DFT results

When a substitutional K impurity at the Ba site in cubic barium dichloride (x_K = 12.5%) is calculated with WC (remark: doubtful), the net spin magnetic moment per cell is 0.025 Bohr magnetons and the largest single-site spin moment (m_max) is 0.002 Bohr magnetons.

We ran DFT-PBEsol on a neutral N vacancy in Ge3N4 in I-43d (28-atom cell) and found that its net spin magnetic moment per cell is 0.926 Bohr magnetons and its largest single-site spin moment (m_max) is 0.068 Bohr magnetons.

In the lab, CdF2 (Fm-3m) shows an ionisation energy of 11.7 eV (photoemission threshold, Ar-sputtered and annealed surface, UPS). When a cubic cadmium difluoride(111) slab (film 6.2 angstroms in thickness) is calculated with rVV10, the ionization potential is 8.36 eV.

Experiment gives PbSO3 (P21/m) a volume of 14.77 Å³/atom (diffraction). We ran MACE-MPA-0 (machine-learned potential) on scotlandite (lead sulphite) and found that its volume per atom is 15.8 Å^3/atom.

When a neutral Nb-site vacancy in ilmenite lithium metaniobate (40-site supercell, all Δμ = 0 relative to the elemental phases) is calculated with DFT-PBEsol, the ΔE_f is 16.59 eV.

We ran DFT-PBEsol on a CoCu(11-20) slab in P-6m2 (film 6.1 angstroms in thickness) and found that its nearest-neighbor distance averaged over all atoms is 2.354 angstrom, its geometric slab thickness excluding atomic radii is 4.897 angstrom and its separation of the closest pair of atoms is 2.271 angstrom.

When a neutral La vacancy in La4Mg3Zn in Im-3m (32-atom cell, from the pure elements) is calculated with r2SCAN+SOC (remark: doubtful: it includes the strain energy of another functional's geometry), the ΔE_f is 2.03 eV.

When the (010) surface of Nb2AsP in Imm2 (6.8 Å film) is calculated with WC, the N(E) within ~0.2 eV of E_F is 0.648 states/eV per atom.

We ran r2SCAN+rVV10 on a sheet of ZrSSe (remark: doubtful) and found that its electron affinity is 5.10 eV.

When Al3As6GaIn2 in C2 is calculated with HSE03, the calculated energy gap is 1.47 eV.

Experimentally, NaBiS2 (alloy, Fm-3m) has a band gap of 1.4 eV (nanostructure, optical absorption). When the (010) facet of NaBiS2 (sodium bismuth disulfide) in Fdd2 (film 11.6 angstroms in thickness) is calculated with HSE06@PBE, the calculated energy gap is 1.34 eV.

When a freestanding sheet of Bi2GeTe4 in R3m (1 ML) is calculated with DFT (LDA) (remark: doubtful), the ionization potential is 4.81 eV.